Calculated properties

* Ti2NbVO8 [Imm2]: HSE06 calculated E_g 2.00 eV
* Ta6Zn7 [R-3m]: N12 calculated E_g 0.00 eV
* Ta2CoAl3 [P63/mmc], (10-10) surface, 13.2 Å film: HSE06 calculated E_g 0.00 eV
* ZrS2Br2 [C2/m], two-dimensional (2D) nanosheet, 3 ML: r2SCAN+D3(BJ)-ATM calculated E_g 1.77 eV
* Fe2Pd5(001) surface [C2/c], 3.5 Å thick film: r2SCAN calculated E_g 0.00 eV
* MgZr2N3(001) surface [Pnma], 14.3 Å thick film: HSEsol calculated E_g 0.00 eV
* SrAg2Te2 [C2/c]: HISS calculated E_g 2.12 eV
* MgLaZn(10-10) surface [P-62m], 19.1 Å thick film: HSE06 calculated E_g 0.00 eV
* MgScAg10 [Imm2]: PBEsol calculated E_g 0.00 eV
* MoOI3Cl [Cm]: rev-vdW-DF2 calculated E_g 0.00 eV
* BaSr, (10-10) film, about 11 Å thick, with Cs for the outermost Ba: PBEsol calculated E_g 0.00 eV
* AuBi, (110) surface slab, approximately 10 Å thick, with Pd on the outermost Au sites: HSE06 calculated E_g 0.00 eV
* ordered Cd0.25Zn0.75O [I-42m]: PBEsol calculated E_g 0.22 eV; vs expt.: Cd0.25Zn0.75O (alloy, P63mc): band gap 2.46 eV (film, near-band-edge luminescence)
* ordered Cs0.5Rb0.5ZnP(11-20) surface [P-3m1], 10.2 Å thick film: HISS calculated E_g 2.07 eV
* CuBiO3, (100) film, about 10 Å thick (on the ordered crystal's own axes), with As for the outermost Bi: HSE06 (remark: doubtful: the gap is so narrow that the bands may be crossed or inverted) calculated E_g 0.14 eV
* Ba3Ga2Ge2(010) surface [Immm], 5.0 Å thick film: HSE06 calculated E_g 0.00 eV
* BaMgAu2Cd [C2]: LDA calculated E_g 0.00 eV
* SnGeBi4Te8 [Cm], sheet, 1 layer: rev-vdW-DF2 calculated E_g 0.21 eV
* YGaGe(11-20) surface [P3m1], 8.2 Å thick film: r2SCAN calculated E_g 0.00 eV
* YVO3 [Pnma], (100) surface, 11.2 Å film: HSE06 calculated E_g 2.40 eV; vs expt.: bulk YVO3 (orthorhombic perovskite, G-type spin and C-type orbital order, Pnma): band gap 1.5 eV (single crystal, 10 K, reflectivity with Kramers-Kronig analysis)
* PbClI [P4/nmm], (100) surface, 7.1 Å film: LDA calculated E_g 2.20 eV
* α-lead dioxide(010) surface [Pbcn], 5.9 Å thick film: HSE12s calculated E_g 1.63 eV; vs expt.: bulk PbO2 (β, P42/mnm): optical gap 1.7 eV
* ScTiPd3Au4 [Cm]: PBEsol calculated E_g 0.00 eV
* ordered CaPb2Te1.5Se1.5 [Pmmm]: r2SCAN-L calculated E_g 1.13 eV
* B2 LiTl(110) surface, 12.1 Å thick film: mBEEF calculated E_g 0.00 eV
* La2NiGa6(110) surface [Fm-3m], 9.4 Å thick film: HSE06 calculated E_g 0.00 eV
* Ag2HfCl6 [P-31m], two-dimensional (2D) nanosheet, 3 ML: HSE06+D3 calculated E_g 4.07 eV
* Sc3BC3(110) surface [P4/mmm], 11.7 Å thick film: MGGAC calculated E_g 0.00 eV
* Gd2Pd4Si3Ge [Amm2]: HSE06 calculated E_g 0.00 eV
* InGa2Te4(101) surface [I-42m], 16.3 Å thick film: r2SCAN calculated E_g 0.00 eV
* Ru2CoCuAl2(110) surface [P4/mmm], 4.1 Å thick film: HSE06 calculated E_g 0.00 eV
* Al6PAs5(100) surface [C2], 12.0 Å thick film: HISS calculated E_g 2.02 eV